DFT-r2SCAN run on Ca3Na3P2Sb in P-62m, keeping the Na3Sr3P2Sb lattice (remark: doubtful) finished: relative permittivity εr (electronic contribution, averaged over directions) = 7.736, directionally averaged long-wavelength refractive index = 2.781
DFT-r2SCAN run on Ti2In2O7 in C2/m finished: relative permittivity εr (electronic contribution, averaged over directions) = 4.180, directionally averaged long-wavelength refractive index = 2.045
DFT-PBEsol run on Hf3ZrN4Se2 in Cm finished: relative permittivity εr (electronic contribution, averaged over directions) = 10.15, directionally averaged long-wavelength refractive index = 3.187
DFT-PBEsol run on Al4C2SSe in I-4, [100], [001] shear strain component = +5.4% (remark: doubtful) finished: relative permittivity εr (electronic contribution, averaged over directions) = 7.113, directionally averaged long-wavelength refractive index = 2.667
DFT-r2SCAN run on SnC in P42/mnm, +1% uniaxial strain along [001], other dimensions held (remark: doubtful) finished: relative permittivity εr (electronic contribution, averaged over directions) = 9.024, directionally averaged long-wavelength refractive index = 3.004
DFT-r2SCAN run on SnBa3S4 in Pmm2 (remark: doubtful) finished: relative permittivity εr (electronic contribution, averaged over directions) = 5.963, directionally averaged long-wavelength refractive index = 2.442
DFT-PBEsol run on Sc2Se2Te in Immm (remark: doubtful) finished: relative permittivity εr (electronic contribution, averaged over directions) = 12.47, directionally averaged long-wavelength refractive index = 3.531
DFT-r2SCAN run on ZrZnCu2Se4 in I-42m (remark: doubtful) finished: relative permittivity εr (electronic contribution, averaged over directions) = 8.949, directionally averaged long-wavelength refractive index = 2.991
DFT-PBEsol run on SbAlO3 in R3m finished: relative permittivity εr (electronic contribution, averaged over directions) = 5.340, directionally averaged long-wavelength refractive index = 2.311, birefringence (ne − no) = -0.145
DFT-r2SCAN run on ZrAl4SiO10 in Amm2 finished: relative permittivity εr (electronic contribution, averaged over directions) = 3.219, directionally averaged long-wavelength refractive index = 1.794
DFT (LDA) run on BaO2 (barium dioxide) in Cmcm, uniaxially strained by -3.6% along [010], zero transverse strain finished: relative permittivity εr (electronic contribution, averaged over directions) = 3.289, directionally averaged long-wavelength refractive index = 1.814; vs experiment: unstrained BaO2 (I4/mmm): refractive index = 1.775 (at 589 nm, middle principal value)
r²SCAN+D3(BJ)-ATM run on YScGeO5 in C2/c finished: relative permittivity εr (electronic contribution, averaged over directions) = 3.793, directionally averaged long-wavelength refractive index = 1.948
DFT-PBEsol run on NaBrCl2 in P63/mmc finished: relative permittivity εr (electronic contribution, averaged over directions) = 3.226, directionally averaged long-wavelength refractive index = 1.796, birefringence (ne − no) = 0.779
r²SCAN+D3(BJ)-ATM run on Na4H2O2BrCl in Pm finished: relative permittivity εr (electronic contribution, averaged over directions) = 2.450, directionally averaged long-wavelength refractive index = 1.565
DFT-PBEsol run on cubic strontium titanium trioxide finished: relative permittivity εr (electronic contribution, averaged over directions) = 6.308, directionally averaged long-wavelength refractive index = 2.511, birefringence (ne − no) = 0.000; vs experiment: electronic permittivity = 5.1 (cubic perovskite, single crystal, ellipsometry), refractive index = 2.402 (at 600 nm, minimum deviation in a prism); SrTiO3 (phase not stated): size of the birefringence = 0.0024 (single crystal, fully 18O-substituted, approximate low-temperature maximum, under 1.40 kV/cm along [110], rotating analyzer)
DFT-PBEsol run on BeMgGe2As4 in I-4 (remark: doubtful) finished: relative permittivity εr (electronic contribution, averaged over directions) = 13.51, directionally averaged long-wavelength refractive index = 3.676